Computed values

Compound & Space group & Theory & Energy of formation [eV/atom] & experiment \\
\hline
MoOCl$_{2}$ & C2/m, no. 12 & PBE+D3 & -1.4 & formation enthalpy = -126 kcal/mol (298 K) \\
MnSiO$_{3}$ & P2$_{1}$/c, no. 14 & vdW-DF2 & -2.4 & MnSiO3 (P-1): formation enthalpy = -2.613 eV/atom (298 K) \\
Bi$_{2}$O$_{2}$Se & I4/mmm, no. 139 & r2SCAN+rVV10, corrected for spin-orbit coupling & -0.9 & formation enthalpy = -437.7 kJ/mol (298 K, temperature dependence of measured decomposition pressure) \\
CdSb & Pbca, no. 61 & HSE & -0.1 & formation enthalpy = -14.4 kJ/mol (298 K) \\
antiferroelectric orthorhombic PbHfO$_{3}$ & - & GGA-PBEsol & -2.6 & - \\
cubic BAs & F$\bar{4}$3m, no. 216 & B3LYP & 0.0 & - \\
rock-salt BaTe & Fm$\bar{3}$m, no. 225 & r²SCAN & -2.1 & formation enthalpy = -269.6 kJ/mol \\
goslarite (ZnSO$_{4}$·7H$_{2}$O) & - & vdW-DF2 & -1.1 & formation enthalpy = -735.6 kcal/mol for ZnSO4(H2O)7 (goslarite, 298 K) \\